Computed values

Compound & Symmetry & Case & Method & Remark & Result & expt. \\
\hline
BN & P-6m2 & +1.5% shear strain between [1-100] and [0001] & GW (G₀W₀@PBEsol) & - & calculated bandgap energy 5.93 eV & unstrained BN (P-6m2): optical gap = 6.04 eV (deep-UV cryogenic micro-photoluminescence of the exciton) \\
SbGa5As6 & P31m, trigonal & - & PET-MAD-S 1.6 (machine-learned potential) & - & atomic volume 24.7 A^3/atom & - \\
ordered In0.25Ga0.75P & R3m, rhombohedral & -2.4% strain applied along the [1-100] axis & DFT (PBE) & - & electron effective mass 0.09 m_e & - \\
Mo2Co2NiSi4 & P3m1, trigonal & (0001) biaxial strain, ε_∥ = +3%, ε_⊥ = 0 & LAK & doubtful: the k-mesh, or the interpolation on it, may be too coarse & DOS near E_F (about ±0.2 eV) 0.619 states/eV per atom & - \\
Hg4Se3Te & Cm & - & Stillinger-Weber (force field) & - & minimum optical phonon frequency ω_min at the Γ point (imaginary modes negative) 42.42 cm^-1 & - \\
ordered Sc0.75In0.25N & C2/m, monoclinic & - & DFT (PBE) & - & static dielectric constant κ 50.0 & - \\
ZnSc2GeO6 & P-6m2, hexagonal & - & r2SCAN meta-GGA & - & heat of formation -2.68 eV atom⁻¹ & - \\
ordered ZnS0.5Se0.5 & P3m1, trigonal & (0001) biaxial strain, ε_∥ = +2.4%, ε_⊥ = 0 & DFT (PBEsol) & - & calculated direct gap E_g,dir 1.277 eV & - \\